Simulation summary

Compound & Symmetry & Case & Method & Atomic volume [Å^3/atom] & experiment \\
\hline
HgIrLi$_2$ & I4/mmm, no. 139 & - & PET-OMat-S (machine-learned potential) & 15 & - \\
Y$_3$VO$_6$ & R3, no. 146 & - & r²SCAN+D3(BJ)-ATM & 13 & - \\
indium monobismuthide (InBi) & P-6m2, no. 187 & - & TPSS & 29 & InBi (P4/nmm): volume = 29.88 Å³/atom (diffraction) \\
HfTi2Ga4 & Immm & - & r²SCAN+SOC & 16 & - \\
Fe2InSi & P4/mmm & no spin & r2SCAN meta-GGA & 13 & - \\
Cu$_2$ZnGeTe$_4$ & I-42m, no. 121 & under biaxial strain of +1% in the (110) plane & DFT (PBEsol) & 27 & - \\
Y3MnAl3SiGe & P-6 & spins alternating (0001) planes & DFT (PBEsol) & 19 & - \\
cubic inverse perovskite Ca$_3$GeO & - & under biaxial strain of +1% in the (001) plane & WC & 21 & unstrained Ca3GeO (Pm-3m): volume = 21.14 Å³/atom (diffraction) \\
Ca$_2$Pd$_2$Sn$_3$Ge & Cm, no. 8 & - & PET-OMat-S (machine-learned potential) & 23 & - \\
MgZrPt$_4$Ga$_2$ & Amm2, no. 38 & under biaxial strain of +3% in the (001) plane & DFT (PBEsol) & 17 & - \\
BiGaO3 & R-3c & - & r2SCAN meta-GGA & 12 & - \\
Hf$_4$TiMo & Amm2, no. 38 & at 8 GPa & DFT (PBEsol) & 18 & - \\